BaTl<sub>2</sub>S<sub>4</sub> [No. 66] | GGA-PBEsol | cell volume per atom 28 Å³ per atom
CdZn<sub>3</sub>Se<sub>3</sub>Te [No. 160] | GGA-PBEsol | cell volume per atom 25 Å³ per atom
Y<sub>3</sub>LiAl<sub>2</sub> [No. 123] | r²SCAN | cell volume per atom 24 Å³ per atom
HfNiBi [F-43m], -1.5% biaxial strain in the (110) plane | GGA-PBEsol | cell volume per atom 19 Å³ per atom
MgCdCo2O4 [R3m] | GGA-PBEsol (remark: not the ground state) | cell volume per atom 12 Å³ per atom
LaRh2Si2C [I4/mmm] | HSE | cell volume per atom 16 Å³ per atom
Ti<sub>3</sub>NiPd<sub>2</sub>Ge<sub>3</sub> [No. 38], +1.5% uniaxial deformation along [100] | MACE-MPA-0 (machine-learned potential) | cell volume per atom 15 Å³ per atom
FrYS<sub>2</sub> [No. 194] | GGA-PBEsol | cell volume per atom 29 Å³ per atom
TaW2Mo3 [P4/mmm] | TPSS | cell volume per atom 16 Å³ per atom
BaGeP<sub>2</sub>Se<sub>8</sub> [No. 12] | AM05 | cell volume per atom 26 Å³ per atom
LuMn<sub>2</sub>O<sub>6</sub> [No. 162] | HSE | cell volume per atom 11 Å³ per atom
skippenite (Bi2Se2Te) [R-3m], +1.5% biaxial strain in the (0001) plane | GFN1-xTB (tight binding) | cell volume per atom 28 Å³ per atom [observed: unstrained Bi2Se2Te (R-3m): volume 29.43 Å³/atom (diffraction)]
CaZnSn [No. 186] | MS2 | cell volume per atom 23 Å³ per atom [observed: volume 23.86 Å³/atom (diffraction)]
TiAs [P63/mmc], at 5 GPa | HSE | cell volume per atom 16 Å³ per atom
Ga5N3As2 [R3m], -1% biaxial strain in the (10-10) plane | GGA-PBEsol | cell volume per atom 15 Å³ per atom
Ag<sub>2</sub>SnGeBr<sub>6</sub> [No. 146] | PET-MAD-S 1.6+D3(BJ) (machine-learned potential) | cell volume per atom 31 Å³ per atom
Cd<sub>6</sub>S<sub>5</sub>Se [No. 12] | PET-OMAD-S (machine-learned potential) | cell volume per atom 20 Å³ per atom
SrMg5Sb4 [P-3m1] | vdW-DF | cell volume per atom 30 Å³ per atom
Hg<sub>2</sub>Zn<sub>2</sub>Se<sub>3</sub>Te [No. 8] | PET-MAD-S 1.6 (machine-learned potential) | cell volume per atom 28 Å³ per atom
Nb<sub>3</sub>C [No. 63] | GGA-PBEsol | cell volume per atom 14 Å³ per atom
LaFe2Ge2 [I4/mmm], -0.8% uniaxial strain along [100] | GGA-PBEsol | cell volume per atom 17 Å³ per atom
zinc blende AlSb | PET-OMat-S (machine-learned potential) | cell volume per atom 30 Å³ per atom [observed: volume 28.86 Å³/atom (diffraction)]
Mg<sub>2</sub>VTaN<sub>4</sub> [No. 10] | r²SCAN | cell volume per atom 10 Å³ per atom
Cd3Zn2Se2Te3 [Imm2], +1% biaxial strain in the (010) plane | HSE | cell volume per atom 30 Å³ per atom
B11 TiAg [P4/nmm], +1.6% uniaxial strain along [110] | MACE-MPA-0 (machine-learned potential) | cell volume per atom 18 Å³ per atom [observed: unstrained TiAg (P4/mmm): volume 17.17 Å³/atom (diffraction)]
In<sub>4</sub>BP<sub>4</sub>Sb [No. 160], at 3 GPa | optPBE-vdW | cell volume per atom 24 Å³ per atom
NaLuPoTe [R3m], 1 + 1 superlattice | r2SCAN+D3(BJ)-ATM+SOC | cell volume per atom 31 Å³ per atom
BaHfSe<sub>3</sub> [No. 2] | PET-MAD-S 1.6 (machine-learned potential) | cell volume per atom 29 Å³ per atom
TiPtSi [No. 216] | PET-MAD-S 1.6 (machine-learned potential) | cell volume per atom 17 Å³ per atom
TiPt<sub>6</sub>Pd [No. 123], -1% biaxial strain parallel to (001) | GGA-PBEsol | cell volume per atom 15 Å³ per atom
Ca<sub>2</sub>Rh<sub>3</sub>As [No. 166], -0.5% biaxial strain parallel to (0001) | PET-OMAD-S (machine-learned potential) | cell volume per atom 17 Å³ per atom
HfPt2Au [I4/mmm], -1% biaxial strain in the (001) plane | GGA-PBEsol | cell volume per atom 16 Å³ per atom